DFT results

Within DFT-r2SCAN, Y2AlSi2 in Immm (+3% uniaxial strain along [010]) is found to have a DOS within ~0.2 eV of E_F of 0.457 states/eV per atom, an energy relative to the unstrained structure of 4.312 meV/atom and a uniaxial stress (+ tensile, − compressive) of 2.624 GPa.
Within WC, an atomically thin sheet of TiSnSe4 (remark: doubtful) is found to have a DOS within ~0.2 eV of E_F of 0.236 states/eV per atom.
Mo5Ag2 in Fmmm ((001) plane strained biaxially by -0.75%) was studied in DFT-r2SCAN, where its DOS within ~0.2 eV of E_F equals 0.659 states/eV per atom, its energy relative to the unstrained structure equals 2.582 meV/atom and its mean in-plane stress (negative in compression) equals -3.325 GPa.
SnCuO2 in P4mm was studied in DFT (LDA) (remark: doubtful), where its DOS within ~0.2 eV of E_F equals 0.392 states/eV per atom.
HfTiW2Mo2 in Imm2 ((001) plane strained biaxially by -1%) was studied in TPSS, where its DOS within ~0.2 eV of E_F equals 0.481 states/eV per atom.
RuPtMn2 in F-43m (on the lattice of FePtMn2) was studied in WC (remark: doubtful), where its DOS within ~0.2 eV of E_F equals 1.346 states/eV per atom, its ⟨v_F⟩ equals 2.575 10⁵ m/s, its electron spin polarization in an energy window around E_F equals 8.52 % and its largest local spin magnetic moment μ_spin equals 2.603 μB.
Within DFT (LDA), an atomically thin sheet of NbWTe4 (remark: doubtful: the average over energy may be far from the value at the Fermi level itself, and can even change the other way) is found to have a DOS within ~0.2 eV of E_F of 0.684 states/eV per atom.
Within DFT-PBEsol, Ag5InSnSb in Pmm2 ((001) plane strained biaxially by +3%) is found to have a DOS within ~0.2 eV of E_F of 0.285 states/eV per atom and a mean in-plane stress (negative in compression) of 2.396 GPa.
Within DFT-PBE, Zn2Al3 in C2/m (+2% biaxial strain in the (100) plane) is found to have a DOS within ~0.2 eV of E_F of 0.355 states/eV per atom.
Within DFT-PBE, TiNbSi2 in Cmmm (+2.4% equibiaxial strain in (001), other strain components zero) is found to have a DOS within ~0.2 eV of E_F of 0.538 states/eV per atom, an energy relative to the unstrained structure of 16.02 meV/atom and a mean in-plane stress (negative in compression) of 6.566 GPa.
Within DFT-PBEsol, FeLiOS in P4/nmm (remark: not the ground state) is found to have a DOS within ~0.2 eV of E_F of 0.826 states/eV per atom, an electron spin polarization in an energy window around E_F of -1.03 % and a largest local spin magnetic moment μ_spin of 3.549 μB.
Within DFT-PBE, an atomically thin sheet of SnSTe is found to have a DOS within ~0.2 eV of E_F of 0.662 states/eV per atom.
Within DFT-PBE, MgZn2 in C2/m is found to have a DOS within ~0.2 eV of E_F of 0.297 states/eV per atom and an energy difference ΔE with respect to the P63/mmc phase of 86.66 meV/atom.
Ba2TiMoO6 in Fm-3m was studied in DFT-PBEsol, where its DOS within ~0.2 eV of E_F equals 0.328 states/eV per atom, its Hill-averaged shear modulus G_H equals 108.2 GPa, its VRH Young's modulus equals 272.0 GPa, its Poisson's ratio (Hill) equals 0.257, its polycrystalline P-wave velocity equals 7.011 km/s and its speed of sound (shear waves, polycrystal) equals 4.011 km/s.
Cs4Ge3S3 in Fmm2 (at 0.5 GPa) was studied in revTPSS, where its DOS within ~0.2 eV of E_F equals 0.264 states/eV per atom.
Within WC, TiTa2 in Fd-3m (using the HfTa2 cell parameters) is found to have a DOS within ~0.2 eV of E_F of 1.947 states/eV per atom, an electron spin polarization in an energy window around E_F of -32.93 % and a largest local spin magnetic moment μ_spin of 0.607 μB.
Within DFT-PBE, Ag3Au in Cmmm (using the Ag3In cell parameters) is found to have a DOS within ~0.2 eV of E_F of 0.286 states/eV per atom.
Experimentally, Fe (Im-3m) has an ordered moment of 2.2 μB (for Fe, polarized neutron diffraction). bcc Fe (body-centred cubic before optimization) was studied in revPBE, where its DOS within ~0.2 eV of E_F equals 0.952 states/eV per atom, its ⟨v_F⟩ equals 3.966 10⁵ m/s, its electron spin polarization in an energy window around E_F equals 47.57 % and its largest local spin magnetic moment μ_spin equals 2.248 μB.
Within vdW-DF, Sn2Si3CGe4 in Imm2 is found to have a DOS within ~0.2 eV of E_F of 0.105 states/eV per atom.
When ZrN (Fm-3m) is measured, the shear modulus is 159 GPa (NaCl type), the Young's modulus is 510 GPa (fcc), the C11 is 471 GPa (295 K, neutron scattering) and the C12 is 88 GPa (rock salt). Within DFT-PBEsol, rocksalt ZrN is found to have a DOS within ~0.2 eV of E_F of 0.323 states/eV per atom, a ⟨v_F⟩ of 10.44 10⁵ m/s, a Hill-averaged shear modulus G_H of 159.2 GPa, a VRH Young's modulus of 399.1 GPa, an elastic constant C11 of 584.0 GPa and an elastic constant C12 of 113.1 GPa.
Co2Pt3Al5 in Cmmm was studied in rev-vdW-DF2, where its DOS within ~0.2 eV of E_F equals 0.523 states/eV per atom, its electron spin polarization in an energy window around E_F equals -13.29 % and its largest local spin magnetic moment μ_spin equals 0.580 μB.
Within LAK, PdNiGaAl in P4mm is found to have a DOS within ~0.2 eV of E_F of 0.345 states/eV per atom and a ⟨v_F⟩ of 8.397 10⁵ m/s.
NbMoCu6 in P-6m2 (at 8 gigapascals) was studied in WC, where its DOS within ~0.2 eV of E_F equals 0.862 states/eV per atom.
Within DFT-PBEsol, Cr6ZnGeC2 in P4/mmm is found to have a DOS within ~0.2 eV of E_F of 1.012 states/eV per atom.
Within DFT-r2SCAN, WNb2C3 in P-3m1 (at 7.5 gigapascals) is found to have a DOS within ~0.2 eV of E_F of 0.386 states/eV per atom.
Within DFT (LDA), FeIrMn2 in Fm-3m is found to have a DOS within ~0.2 eV of E_F of 1.038 states/eV per atom, a ⟨v_F⟩ of 2.948 10⁵ m/s, an electron spin polarization in an energy window around E_F of 69.22 % and a largest local spin magnetic moment μ_spin of 2.346 μB.
Within DFT-PBE, HfSc in Cmmm is found to have a DOS within ~0.2 eV of E_F of 2.015 states/eV per atom.
Within PBE+D3(BJ), ordered Sn2.5Ge1.5Pb in Cm is found to have a DOS within ~0.2 eV of E_F of 0.142 states/eV per atom.
Within DFT-r2SCAN, AgIn2 in R3m (+1.5% strain applied along the [11-20] axis) (remark: doubtful: the cells may differ in a second way, such as a distortion that only some of them made, so their differences needn't come from the stated change) is found to have a DOS within ~0.2 eV of E_F of 0.364 states/eV per atom.
TaWS2Se2 in P3m1 ((0001) plane strained biaxially by +0.75%) was studied in rVV10 (remark: doubtful: the average over energy may be far from the value at the Fermi level itself, and can even change the other way), where its DOS within ~0.2 eV of E_F equals 0.468 states/eV per atom.
Within DFT-PBEsol, Hf3Nb2N5 in R-3m (at 3 gigapascals) is found to have a DOS within ~0.2 eV of E_F of 0.343 states/eV per atom.
CGe2Si2 in R3m (at 1 gigapascals) was studied in revTPSS, where its DOS within ~0.2 eV of E_F equals 0.146 states/eV per atom.